Simulation summary

Crystal & Space group & Theory & Bulk modulus B [GPa] & experiment \\
\hline
Fe$_2$ZnAl$_3$ & C2, monoclinic & r2SCAN & 119 & - \\
Tl4Si2Te5Se & P-1 & r²SCAN+rVV10 & 23 & - \\
Rb$_4$PbTiO$_6$ & C2/m, monoclinic & r²SCAN+U & 49 & - \\
Tm$_2$B$_5$C & Pmc2$_1$, orthorhombic & PBEsol & 179 & - \\
BaPb14Ti16SnO48 & P4mm & r2SCAN & 71 & - \\
AgGaSiTe4 & I-4 & r²SCAN+rVV10 & 33 & - \\
BiTeCl & P6$_3$mc, hexagonal & r²SCAN+rVV10 & 24 & bulk modulus 29 GPa (hexagonal layered low-pressure phase, high-pressure powder XRD) \\
wurtzite AgBr & P63mc & r2SCAN & 32 & AgBr (Fm-3m): bulk modulus 40.6 GPa \\
LiY$_3$MgAs$_4$ & R3m, rhombohedral & r²SCAN+rVV10 & 73 & - \\
YTa$_3$O$_6$ & P$\bar{6}$2m, hexagonal & r2SCAN & 182 & - \\
ZnBe$_2$S$_3$ & Imm2, orthorhombic & r2SCAN & 90 & - \\
Sc2SeS & P63/mmc & r2SCAN & 95 & - \\
ZrBr$_2$ & P6$_3$/mmc, hexagonal & r2SCAN & 24 & - \\
Sc$_2$O & P$\bar{3}$m1, trigonal & PBEsol & 110 & - \\
filled Re3B-type V$_3$PN & - & PBEsol & 252 & - \\
HfNbO4 & Cmmm & r²SCAN+rVV10 & 232 & - \\
Mn$_2$ZnAl$_6$Sb$_6$Te$_3$ & R3, rhombohedral & r²SCAN+rVV10 & 53 & - \\
BaBiO$_2$Br & Pnma, orthorhombic & r²SCAN+rVV10 & 43 & - \\
SrLa$_2$B$_{15}$H$_2$ & I4/mmm, tetragonal & PBEsol & 128 & - \\
HgAl2O4 & Fd-3m & r2SCAN & 190 & - \\
LiAlSiS$_4$ & I222, orthorhombic & r2SCAN & 16 & - \\
Zn(OH)$_2$·H$_2$O & P1, triclinic & r2SCAN & 31 & - \\
HfTaN$_2$ & P6$_3$/mmc, hexagonal & r2SCAN & 316 & - \\
HfZr$_2$Ta$_2$O$_{11}$ & Pnna, orthorhombic & r2SCAN & 150 & - \\
TiN$_3$ & P4/nmm, tetragonal & r2SCAN & 48 & - \\
Gd$_2$MgSiO$_6$ & P2$_1$/c, monoclinic & r2SCAN & 183 & - \\
AgZn$_3$ & P$\bar{4}$m2, tetragonal & r2SCAN & 101 & - \\
Tl2CuAuO2 & F222 & r²SCAN+U & 29 & - \\
Ta$_7$Fe$_9$Sb$_8$ & F$\bar{4}$3m, cubic & r2SCAN & 177 & - \\
GeSe & R3m, rhombohedral & r2SCAN & 31 & GeSe (Pnma): bulk modulus 37.9 GPa \\
Tb$_4$Ga$_2$O$_9$ & P2$_1$/c, monoclinic & r2SCAN & 137 & - \\
Mo2C & Pbcn & r2SCAN & 308 & bulk modulus 307 GPa (by high-pressure x-ray diffraction) \\